nickel dinitrate (Ni(NO<sub>3</sub>)<sub>2</sub>) (No. 31) by HSE06 hybrid DFT => theoretical band gap E<sub>g</sub> 4.6 eV
Tl3Nd2NpS6 (C2/m) by HSE06 hybrid DFT (remark: 4f levels left out) => theoretical band gap E<sub>g</sub> 2.3 eV
YbCuGe (No. 194) by r2SCAN meta-GGA => theoretical band gap E<sub>g</sub> 0.0 eV [experimental value: YbCuGe (hexagonal): band gap 0 eV (a metal, no gap)]
Na<sub>4</sub>P<sub>2</sub>O<sub>7</sub> (No. 19) by HSE06 hybrid DFT => theoretical band gap E<sub>g</sub> 6.3 eV
La<sub>7</sub>Ru<sub>2</sub>Ge<sub>2</sub> (No. 44) by r2SCAN meta-GGA => theoretical band gap E<sub>g</sub> 0.0 eV
MnS2 (R-3m) by HSE06 hybrid DFT => theoretical band gap E<sub>g</sub> 0.7 eV [experimental value: MnS2 (Pa-3): band gap 2.0 eV (approximate value quoted from Zhou et al.)]
Al<sub>2</sub>Po<sub>3</sub> (No. 44) by HSE06 hybrid DFT => theoretical band gap E<sub>g</sub> 0.6 eV
scandium oxysulphide (Sc<sub>2</sub>O<sub>2</sub>S) (No. 70) by HSE06 hybrid DFT => theoretical band gap E<sub>g</sub> 3.7 eV